We ran DFT-HSE06 on Sr2Zn2In4SnPb in No. 99 (2 + 2 superlattice) and found that its calculated bandgap energy is 0.00 eV.
We ran PBEsol+D3 on In3GaSe2S2 in Pm and found that its calculated bandgap energy is 0.82 eV.
When NbMoAs2 in Imm2 (1 + 1 superlattice) is calculated with WC, the calculated bandgap energy is 0.00 eV.
We ran DFT-HSE06 on Pb3SnO in No. 221 and found that its calculated bandgap energy is 0.00 eV.
When cubic antiperovskite Ca3SiO is calculated with DFT-PBEsol, the calculated bandgap energy is 0.00 eV. As measured, Ca3SiO (Pnma) has a band gap of 0.87 eV (powder, diffuse reflectance).
When MnPtSe2S2 in Cm (1 + 1 superlattice) is calculated with DFT-HSE06, the calculated bandgap energy is 0.00 eV.
We ran DFT-PBEsol on Mg4CoCu3 in No. 123 and found that its calculated bandgap energy is 0.00 eV.
When In2SbAs in P4/mmm (1 + 1 superlattice) is calculated with TPSS, the calculated bandgap energy is 0.00 eV. In experiments on InAs0.50Sb0.50 (alloy, zinc blende, F-43m), the band gap is 0.11 eV (film, 5 K, magneto-infrared transmission).
We ran DFT-PBEsol on CrMoP2 in No. 187 (4 + 4 superlattice) and found that its calculated bandgap energy is 0.00 eV.
We ran DFT-HSE06 on ZrRu2Ge2 in No. 139 and found that its calculated bandgap energy is 0.00 eV.
When MgZnC in No. 166 (4 + 4 superlattice) is calculated with GW (G₀W₀@HSE06), the calculated bandgap energy is 1.06 eV.
We ran WC on KAu2P in No. 122 and found that its calculated bandgap energy is 0.86 eV.
We ran HISS+SOC on Ir2Pb3 in No. 164 and found that its calculated bandgap energy is 0.00 eV.
When a sheet of VSe2H (two layers, turned 180°, Se over H) is calculated with TASK, the calculated bandgap energy is 1.58 eV.
We ran DFT-HSE06 on Ba2MoWO8 in I-4 (1 + 1 superlattice) and found that its calculated bandgap energy is 5.83 eV.
When Pd2AlSn in P21/c (2 + 2 superlattice) is calculated with optB88-vdW, the calculated bandgap energy is 0.00 eV.
We ran WC on Nb2Te2Se in C2/m and found that its calculated bandgap energy is 0.00 eV.
When LaYOs4 in F-43m (1 + 1 superlattice) is calculated with HISS, the calculated bandgap energy is 0.00 eV.
We ran DFT-HSE06 on TaN in No. 189 and found that its calculated bandgap energy is 0.00 eV. Measurements on it find a band gap of 0 eV (ε, hexagonal, a metal, no gap).
We ran DFT (LDA) on SrCaTi2O6 in No. 123 (1 + 1 superlattice) and found that its calculated bandgap energy is 1.75 eV.
We ran AM05 on ScRh2NiB in No. 123 and found that its calculated bandgap energy is 0.00 eV.
When NaAgCd2In2S6 in No. 6 (1 + 1 superlattice) is calculated with TPSSh, the calculated bandgap energy is 1.26 eV.
We ran HSE12s on Rb2Sn2AsBi in No. 156 and found that its calculated bandgap energy is 0.36 eV.
When Ba2ZrNbO6 in P4/mmm (1 + 1 superlattice) is calculated with DFT-r2SCAN, the calculated bandgap energy is 0.00 eV.